## L12 Fe3Ga (Pm-3m), -0.75% uniaxial strain along [111]
HSE results
density of states within about 0.2 eV of the Fermi level: 0.351 states/eV per atom
spin polarisation near the Fermi level: -31.27 %
largest spin moment on one atom: 2.820 μB
lab value: unstrained Fe3Ga (Fm-3m): ordered moment = 2.5 μB (for Fe)

## BaLa2Ir (R-3m), +1% biaxial strain in (0001), no Poisson relaxation
r²SCAN results
density of states within about 0.2 eV of the Fermi level: 0.871 states/eV per atom
mean Fermi velocity: 3.076 10⁵ m/s
energy relative to the unstrained cell: 1.592 meV/atom
mean in-plane stress, positive in tension: 0.655 GPa

## In3Te4 (R-3m), [0001] axis strained uniaxially by -3%
HSE06+D3(BJ) results
density of states within about 0.2 eV of the Fermi level: 0.179 states/eV per atom
energy relative to the unstrained cell: 3.406 meV/atom
uniaxial stress, positive in tension: -1.268 GPa

## Pt5Sn2 (P4/mmm)
r²SCAN results
density of states within about 0.2 eV of the Fermi level: 0.195 states/eV per atom
shear modulus (Hill average): 65.47 GPa
Young's modulus (Hill average): 176.5 GPa
elastic constant C11: 257.3 GPa
elastic constant C12: 158.3 GPa
elastic constant C13: 165.0 GPa

## Ru3CoAl4 (I4/mmm), +1.5% biaxial strain in (110), no Poisson relaxation
vdW-DF3-opt1 results
density of states within about 0.2 eV of the Fermi level: 0.696 states/eV per atom

## Mo3Ir2Cu3 (R32)
optB88-vdW results
density of states within about 0.2 eV of the Fermi level: 0.714 states/eV per atom

## Mg4Pt2PdAu (R-3m)
rev-vdW-DF2 results
remark: doubtful: the cell isn't fully relaxed
density of states within about 0.2 eV of the Fermi level: 0.336 states/eV per atom

## AgSb (Cmcm)
rSCAN results
density of states within about 0.2 eV of the Fermi level: 0.451 states/eV per atom
mean Fermi velocity: 9.649 10⁵ m/s

## Ru2RhNi2Ga5 (R-3m), [0001] axis strained uniaxially by +0.5%
GGA-PBEsol results
density of states within about 0.2 eV of the Fermi level: 0.421 states/eV per atom
energy relative to the unstrained cell: 0.186 meV/atom
uniaxial stress, positive in tension: 1.123 GPa

## HfZrTa2NbC5 (Imm2), +3% (001) biaxial strain
LDA results
density of states within about 0.2 eV of the Fermi level: 0.324 states/eV per atom

## L12 TiPt3 (Pm-3m), [110] axis strained uniaxially by -2%
HSE results
remark: doubtful
density of states within about 0.2 eV of the Fermi level: 0.225 states/eV per atom
mean Fermi velocity: 3.581 10⁵ m/s

## Si2C3 (Imma)
optB88-vdW results
remark: doubtful: the k-mesh, or the interpolation on it, may be too coarse
density of states within about 0.2 eV of the Fermi level: 0.215 states/eV per atom

## HfPdCu (I4mm), -0.5% (110) biaxial strain
r²SCAN results
density of states within about 0.2 eV of the Fermi level: 0.358 states/eV per atom
mean Fermi velocity: 5.367 10⁵ m/s
energy relative to the unstrained cell: 0.916 meV/atom
mean in-plane stress, positive in tension: -1.859 GPa

## V4MoIr5 (P4/mmm)
GGA-PBEsol results
density of states within about 0.2 eV of the Fermi level: 1.007 states/eV per atom

## Ga3AlNBi3 (Pmm2)
GGA-PBEsol results
density of states within about 0.2 eV of the Fermi level: 0.464 states/eV per atom

## SnSi4C (Imm2), -1.2% (001) biaxial strain
LDA results
density of states within about 0.2 eV of the Fermi level: 0.211 states/eV per atom
energy relative to the unstrained cell: 2.534 meV/atom
mean in-plane stress, positive in tension: -2.035 GPa

## Co6PtNi (C2/m)
HSE results
density of states within about 0.2 eV of the Fermi level: 0.377 states/eV per atom
spin polarisation near the Fermi level: -47.41 %
largest spin moment on one atom: 2.082 μB

## Y2ZrO2 (I4/mmm), constrained to the La2ZrO2 lattice
MS1 results
density of states within about 0.2 eV of the Fermi level: 0.887 states/eV per atom

## Ti3Sn (Pm-3m)
WC results
remark: doubtful: the average over energy may be far from the value at the Fermi level itself, and can even change the other way
density of states within about 0.2 eV of the Fermi level: 1.496 states/eV per atom

## Ta4AuC2As (P-6m2), +1.6% (0001) biaxial strain
optB86b-vdW results
density of states within about 0.2 eV of the Fermi level: 0.319 states/eV per atom

## CaLa2RhO6 (R-3), -2.25% (0001) biaxial strain
GGA-PBEsol results
remark: doubtful: the average over energy may be far from the value at the Fermi level itself, and can even change the other way
density of states within about 0.2 eV of the Fermi level: 0.532 states/eV per atom

## HfMnCoRh (F-43m), [001] axis strained uniaxially by +1%
AM05 results
density of states within about 0.2 eV of the Fermi level: 0.530 states/eV per atom
mean Fermi velocity: 3.119 10⁵ m/s
spin polarisation near the Fermi level: 9.51 %
largest spin moment on one atom: 3.678 μB

## rock-salt YSe (Fm-3m), +1.6% uniaxial strain along [001], other dimensions held
GGA-PBEsol results
density of states within about 0.2 eV of the Fermi level: 0.497 states/eV per atom
mean Fermi velocity: 8.325 10⁵ m/s
energy relative to the unstrained cell: 3.362 meV/atom
uniaxial stress, positive in tension: 3.131 GPa

## Ti2Ru7 (Fmmm), [001] axis strained uniaxially by +1%
HSE results
density of states within about 0.2 eV of the Fermi level: 0.845 states/eV per atom
energy relative to the unstrained cell: 0.929 meV/atom
uniaxial stress, positive in tension: 2.163 GPa

## Sr2Pd4ZnPb3 (P-4m2)
LAK results
density of states within about 0.2 eV of the Fermi level: 0.481 states/eV per atom

## Sr2MgHg3 (Cm), on the lattice of Sr2MgIn3
GAM results
density of states within about 0.2 eV of the Fermi level: 0.730 states/eV per atom

## Ni3Te4 (R-3m)
WC results
density of states within about 0.2 eV of the Fermi level: 0.767 states/eV per atom

## TiSn (I4/mmm)
GGA-PBEsol results
density of states within about 0.2 eV of the Fermi level: 0.964 states/eV per atom
mean Fermi velocity: 3.224 10⁵ m/s

## HNiTe2 (Pmn21)
rev-vdW-DF2 results
density of states within about 0.2 eV of the Fermi level: 0.347 states/eV per atom

## Ti4AlC2N3 (R3m)
LDA results
density of states within about 0.2 eV of the Fermi level: 0.306 states/eV per atom

## PtPd3Ni2Si3 (Amm2), -0.75% biaxial strain in the (001) plane
revTPSS results
density of states within about 0.2 eV of the Fermi level: 0.231 states/eV per atom

## In4N2PAs (P3m1)
revTPSS results
density of states within about 0.2 eV of the Fermi level: 0.130 states/eV per atom